Formula  Symmetry  System  Functional  Remark  Volume per atom [Å³/atom]  experiment
orthorhombic Hf3TiVN5  Imm2, #44  -  PBE  doubtful  10.8  -
trigonal TiSiC2  P3m1, #156  -  SevenNet-l3i5 (machine-learned potential)  -  11.7  -
LuSc3Ga2Al2O12  R3  +2.4% uniaxial strain along [0001]  SevenNet-0 (machine-learned potential)  -  10.8  -
tetragonal Ti2V2Mn2FeCo  P4mm, #99  uniaxially strained by -1% along [001]  PBEsol  -  11.9  -
zinc-blende indium phosphide  -  -  SevenNet-l3i5 (machine-learned potential)  -  26.4  volume = 25.41 Å³/atom (diffraction)
rhombohedral ScIn3O6  R3, #146  uniaxially strained by -2% along [11-20]  LDA  -  12.1  -
tetragonal Ag2AlInTe4  I-4, #82  (001) in-plane biaxial strain of -0.8%  PBE  -  32.8  -
orthorhombic Sn2SeTe  Amm2, #38  (001) in-plane biaxial strain of -3%  LDA  -  26.3  -
rhombohedral PbSnTe2  R-3m, #166  -  PBEsol  -  32.0  -
orthorhombic MgZnO2  Pmn21, #31  (001) in-plane biaxial strain of -0.8%  PET-MAD-S 1.6 (machine-learned potential)  -  11.7  -
Na2MgSn  P63/mmc  +1% uniaxial strain along [0001]  WC  -  27.9  unstrained Na2MgSn (P63/mmc): volume = 27.85 Å³/atom (293 K, diffraction)
alpha-molybdenum disilicide  I4/mmm, #139  -  SevenNet-0 (machine-learned potential)  -  13.6  volume = 13.42 Å³/atom (diffraction)